DFT results

BaTiN2 (P4/nmm, no. 129); GGA-PBEsol; directionally averaged hole effective mass (harmonic mean) 0.868 m_e; Voigt–Reuss–Hill shear modulus 48.68 GPa; Hill-averaged Young's modulus 127.8 GPa; C11 196.1 GPa; C12 141.3 GPa
ordered ZnS0.25Se0.5Te0.25 (I-42m, no. 121), [001] axis strained by -3%, remaining dimensions unchanged; r²SCAN; static relative permittivity 9
Rh2In2Sn (P-3m1, no. 164), -1.5% (0001) biaxial strain; HSEsol; wavenumber of the lowest-lying optical phonon at the Brillouin zone centre (negative if imaginary) 126.8 cm-1
MgZnPbSnS4 (P2/m); GGA-PBEsol; E_form -0.7 eV/atom
PbSe2 (I4/mcm); GFN1-xTB (tight binding); wavenumber of the lowest-lying optical phonon at the Brillouin zone centre (negative if imaginary) 34.79 cm-1
Nb3Co2In3 (P-62m); DFT-LDA; net magnetization 0.1 Bohr magnetons per atom
Fr2KBiH2F4 (I4/mmm, no. 139); HSE; average volume per atom 23 Å^3/atom
Ca2Cu2Ge2C (C2/m, no. 12); GGA-PBEsol; bulk modulus 76 GPa
TiNbVW (F-43m, no. 216); PET-OMAD-S (machine-learned potential); bulk modulus 170 GPa
AgCuAl4 (P4/mcc, no. 124), fixed IrCuAl4 cell; rev-vdW-DF2; electronic density of states near the Fermi level (within about 0.4 eV) 0.351 states/eV per atom
cassiterite (tin dioxide), +3.6% uniaxial deformation along [001]; PET-OMAD-S (machine-learned potential); average volume per atom 12 Å^3/atom [experiment: unstrained SnO2 (P42/mnm): volume 11.92 Å³/atom (diffraction)]
Ga2S2Se (I4_1md, no. 109); r²SCAN; theoretical bandgap 2.9 eV
YScNi4Ga2 (P-6m2); r2SCAN+rVV10; average volume per atom 15 Å^3/atom
ScMoN3 (Cmcm, no. 63); r²SCAN; electron effective mass 0.76 m_e
HfZr2MoN4 (P-6m2, no. 187); GGA-PBEsol; average volume per atom 11 Å^3/atom
ZrVC (P2_1/m, no. 11), fixed NbVC cell; GGA-PBEsol; electronic density of states near the Fermi level (within about 0.2 eV) 0.763 states/eV per atom; ħω_p (directional average) 3.856 eV; direction-averaged ρλ 10.84 10⁻¹⁶ Ω m²
LiNbO2 (P63/mmc), +1% uniaxial strain along [11-20]; optPBE-vdW; theoretical lowest direct bandgap 1.528 eV
CuHg2AlTe4 (I-42m, no. 121); DFT-LDA; theoretical lowest direct bandgap 0.146 eV
HfAuNiZn (F-43m); HSE (remark: without LO-TO splitting); ω_max(Γ) 153 cm-1
Zr2N2O (I4/mmm, no. 139); SevenNet-l3i5 (machine-learned potential); E_form -2.1 eV/atom
ordered In0.2Ga0.8P0.4As0.6 (R3m, no. 160); HSE; theoretical lowest direct bandgap 1.412 eV
Ca3BeN2O (P4/mmm), on the lattice of Sr3BeN2O; HSE; wavenumber of the lowest-lying optical phonon at the Brillouin zone centre (negative if imaginary) -51.65 cm-1
LaGaSe2 (Pmn2_1, no. 31); r²SCAN (remark: without LO-TO splitting); ω_max(Γ) 235 cm-1
PtTe5 (Cmmm, no. 65), P = 4.5 GPa; HSE; theoretical bandgap 0.0 eV
Zr8LiPdAg2 (I4/mmm, no. 139), [100]–[001] shear strain: +1.5%; r2SCAN+D3(BJ)-ATM; electronic density of states near the Fermi level (within about 0.4 eV) 0.669 states/eV per atom; strain energy per atom 0.869 meV atom⁻¹; shearing stress (τ) 0.916 GPa
CaRh3GaGe (P-6m2, no. 187); r²SCAN; average volume per atom 17 Å^3/atom
SrRhSb (P6_3/mmc, no. 194); r²SCAN; E_form -0.8 eV/atom
Ti2W7 (P-3m1); MACE-MPA-0 (machine-learned potential); Voigt–Reuss–Hill shear modulus 119.5 GPa; Hill-averaged Young's modulus 315.8 GPa; C11 445.6 GPa; C12 207.9 GPa; C13 225.1 GPa; C33 454.9 GPa
Hf5Ag (P4/mmm, no. 123); HISS; electronic density of states near the Fermi level (within about 0.2 eV) 0.643 states/eV per atom
1T-hafnium disulfide (P-3m1, no. 164), -3% uniaxial deformation along [11-20]; r2SCAN+D3(BJ); unit-cell edge length a 3.608 Å; c-axis lattice parameter 5.893 Å; volumetric mass density 6.177 g/cm^3; mean NN distance 2.516 Å; minimum first-shell coordination distance d_min of S 2.516 Å; distance from S to its farthest first-shell neighbor 2.541 Å [experiment: unstrained HfS2 (1T, P-3m1): a = 3.63 Å; unstrained HfS2 (P-3m1): density 6.03 g/cm³]
ordered CdSe0.5S0.5 (P-4m2, no. 115), superlattice with a 1 + 1 repeat; r²SCAN; average volume per atom 27 Å^3/atom
ZrVAs2 (P6_3mc, no. 186), fixed ZrTiAs2 cell; HSE; net magnetization 0.6 Bohr magnetons per atom